Computed values

Q: What does DFT-HSE06 give for WAlO4 (C2/m, monoclinic) (+1% biaxial strain in the (001) plane)?
A: The first-shell O bond distance (max.) is 2.030 Å and the out-of-plane strain ε_⊥ for the (001) orientation is -0.959 %.

Task: estimate the optB88-vdW result for AgCu (Pm-3m, cubic).
Answer: density of electronic states g(E) within roughly 0.2 eV on either side of the Fermi level 0.295 states/eV per atom, mean Fermi velocity ⟨v_F⟩ 12.56 10⁵ m/s, G_H 23.05 GPa, E_VRH 64.87 GPa, elastic constant C11 118.0 GPa and elastic constant C12 115.7 GPa

Task: estimate the DFT-PBEsol result for ordered BeHg0.5Zn0.5Se2 (Cm, monoclinic).
Answer: minimum optical phonon frequency ω_min at the Γ point (imaginary modes negative) 27.56 cm^-1

Task: estimate the DFT-r2SCAN result for MoRh6Al (P4/mmm, tetragonal).
Answer: density of electronic states g(E) within roughly 0.2 eV on either side of the Fermi level 0.586 states/eV per atom

Q: What does r2SCAN+D3(BJ) give for Ga2AlTe3 (C2/m, monoclinic) (-2.4% uniaxial strain along [010])?
A: The calculated lowest direct bandgap is 1.806 eV.

Task: estimate the DFT-HSE06 result for Cs2ThCl5I (I4mm, tetragonal).
Answer: calculated bandgap 5.1 eV

Q: What does rVV10 give for PdNiTe4 (P2/m) (+4.5% shear strain between [001] and [010])?
A: The density of electronic states g(E) within roughly 0.2 eV on either side of the Fermi level is 0.528 states/eV per atom, the energy relative to the unstrained structure is 5.816 meV per atom and the σ_shear is 1.642 GPa.

Q: What does DFT-PBEsol give for HfGeO4 (hafnium germanate) (C2221, orthorhombic)?
A: The electron effective mass m* is 0.73 m_e.

Task: estimate the LAK result for ordered Ca2AsBr0.5I0.5 (R-3m, rhombohedral) (remark: doubtful: it includes the strain energy of another functional's geometry).
Answer: ΔE_f -1.7 eV atom⁻¹

Q: What does DFT (LDA) give for TiTaSi2 (P2/m, monoclinic) (on the lattice of TiTaAl2)?
A: The density of electronic states g(E) within roughly 0.2 eV on either side of the Fermi level is 0.796 states/eV per atom and the mean Fermi velocity ⟨v_F⟩ is 4.156 10⁵ m/s.

Task: estimate the DFT-PBEsol result for Mn2Co3Tl (Cmmm).
Answer: volume 13 Å^3/atom

Q: What does DFT-PBEsol give for Zr2AgCu (P4mm, tetragonal)?
A: The density of electronic states g(E) within roughly 0.4 eV on either side of the Fermi level is 0.555 states/eV per atom and the Γ-point frequency of the computational cell's topmost phonon branch is 219.3 cm^-1.

Q: What does r2SCAN+D3(BJ) give for Ca5VO6 (C2/m, monoclinic) (-1% uniaxial strain along [010]) (remark: not the ground state)?
A: The maximum local spin moment is 2.416 Bohr magnetons.

Task: estimate the AM05+U result for BaCo2F6 (P-31m) (+0.8% uniaxial strain along [11-20]).
Answer: maximum local spin moment 2.802 Bohr magnetons

Q: What does DFT-r2SCAN give for Hf2CrRh (P4/mmm)?
A: The minimum optical phonon frequency ω_min at the Γ point (imaginary modes negative) is 93.63 cm^-1.

Q: What does DFT-r2SCAN give for HgInGaTe4 (I-4, tetragonal) (remark: without LO-TO splitting)?
A: The highest Γ-point phonon frequency is 209 cm^-1.

Task: estimate the PBEsol+DMFT result for Co2AlSi2 (P-3m1, trigonal).
Answer: largest screened d-shell local moment in the paramagnetic phase 0.021 Bohr magnetons, max. instantaneous d moment 1.285 Bohr magnetons and ratio of the quasiparticle effective mass to the band mass 1.184

Task: estimate the DFT-HSE06 result for NbAuIn2 (P4/mmm, tetragonal) (remark: without LO-TO splitting).
Answer: highest Γ-point phonon frequency 197 cm^-1

Task: estimate the DFT-r2SCAN result for Ga2AlSbAs2 (C222).
Answer: density of electronic states g(E) within roughly 0.4 eV on either side of the Fermi level 0.327 states/eV per atom and Γ-point frequency of the computational cell's topmost phonon branch 277.6 cm^-1

Task: estimate the DFT-r2SCAN result for GaPSSe3 (P1, triclinic).
Answer: calculated bandgap 2.0 eV

Q: What does DFT (LDA) give for ZnIn2Se4 (P-42m) (-1% biaxial strain in the (001) plane)?
A: The volume is 25 Å^3/atom.
In experiments on unstrained ZnIn2Se4 (I-4), the volume is 26.60 Å³/atom (diffraction).

Task: estimate the DFT-PBEsol result for InPbI2Br (Cm).
Answer: Γ-point frequency of the computational cell's topmost phonon branch 129.6 cm^-1

Task: estimate the HSEsol result for MnCuGa (P63/mmc, hexagonal).
Answer: calculated bandgap 0.0 eV

Task: estimate the PBE0 result for ordered Mg0.25Zn0.75O (P3m1, trigonal).
Answer: calculated bandgap 3.6 eV
Measurements on Mg0.25Zn0.75O (alloy, P63mc) find a band gap of 3.83 eV (film, optical absorption).